HSE06 predicts that the (100) surface of In2PAs (Pmn21) (10.6 Å film) has an electron affinity of 3.89 eV.
LDA gives alpha-dimanganese trioxide (Ia3̄) a largest single-site spin moment (m_max) of 3.986 Bohr magnetons. In the lab, Mn2O3 (Pbca) shows an ordered moment of 3.1 μB (for Mn, 2 K, neutron powder diffraction).
MS-PBEl predicts that ZnWSe₄ (Pnc2) has an optical reflectivity at a wavelength of 589 nm of 53.23 %, an index of refraction at 589 nm of 2.373, a k at 589 nm of 2.987, an index of refraction at 193 nm of 1.913 and a k at 193 nm of 1.638.
HSE06 predicts that a C_N center (next to 3 Hf and 3 Nb) in HfNbN₂ (P6̄m2) (1 in every 24 substituted) has a DOS within ~0.4 eV of EF of 0.222 states/eV per atom.
PBEsol predicts that a Sn_Hg center in Cu₂HgSiS₄ (Pmn2₁) (1 in every 4 substituted) has a substitutional energy of 0.10 eV.
PBEsol predicts that TaZn2Al5 (C2/m) has a DOS within ~0.4 eV of EF of 0.371 states/eV per atom.
HSE06+D3 predicts that a two-dimensional crystal of Sb₆STe₈ (Cm) (number of layers: 2) (remark: doubtful) has an ionization energy of 5.27 eV.
LDA predicts that a neutral F vacancy (site 2 of 2) in CsRb2BiF6 (R3) (40-atom cell, from the pure elements) (remark: doubtful: it includes the strain energy of another functional's geometry) has a formation energy E_f of 5.20 eV.
HSE06 gives Co₃Pt₄Ni₂ (C2/m) a DOS within ~0.2 eV of EF of 0.263 states/eV per atom, a spin polarisation near the Fermi level of -20.70 % and a largest single-site spin moment (m_max) of 2.410 Bohr magnetons.
PET-OMat-S (machine-learned potential) predicts that the (010) face of FePd₅ (Cmmm) (slab thickness = 5.7 Å) has a specific surface energy of 1.47 J m⁻².
HISS predicts that the (101) face of Pt₄Pd₅Ge₄ (I4/m) (slab thickness = 7.4 Å) has a DOS within ~0.2 eV of EF of 0.296 states/eV per atom.
HSE06 predicts that a P_N center (site 1 of 6) in YTa₃N₆ (P2₁/m) (8.33% P substitution) has a computed widest DOS gap near the Fermi level EF of 0.242 eV and a computed HOMO-LUMO gap of 0.242 eV.
PET-OMat-S (machine-learned potential) predicts that Rb₂Tl₄TaNbSe₈ (P4̄2m) has an ω_max(Γ) of the simulation cell of 307.1 cm-1.
MS-PBEl gives CaAg₂SiSe₄ (I222) (remark: doubtful: it includes the strain energy of another functional's geometry) a formation energy from the elements of -0.66 eV per atom.
GW (G0W0@r2SCAN) gives K2PbW2O8 (R-3m) a computed energy gap of 5.58 eV.
r2SCAN gives an Au_Zn center (site 2 of 3) in La₂Zn₄Al₃Si (C222) (1 in every 12 substituted) a length of lattice vector a of 6.110 Å, a unit-cell edge length b of 6.113 Å, a lattice parameter c of 10.53 Å, an average distance from the impurity site to the 4 nearest atoms of 2.549 Å and an atomic volume change ΔΩ/Ω0 of 0.427 %.